Calculated properties

monoclinic Bi4Sb2Te9 (#12) was studied in SevenNet-0+D3(BJ) (machine-learned potential), where its volume equals 32.8 Å³ per atom.

Within DFT-PBE, trigonal Hg3Zn5S8 (mercury zinc sulfide) (#156) is found to have a volume of 22.6 Å³ per atom.

In experiments on V2O3 (R-3c), the volume is 9.91 Å³/atom (diffraction). Within PET-OMat-S (machine-learned potential), corundum divanadium trioxide (remark: doubtful: it relaxed to a cell whose proportions differ from the given one's by over 8%) is found to have a volume of 10.7 Å³ per atom.

rhombohedral CdMgSSe (#160) (uniaxial strain ∥ [11-20]: +2.25%) was studied in PET-OMat-S+D3(BJ) (machine-learned potential), where its volume equals 25.6 Å³ per atom.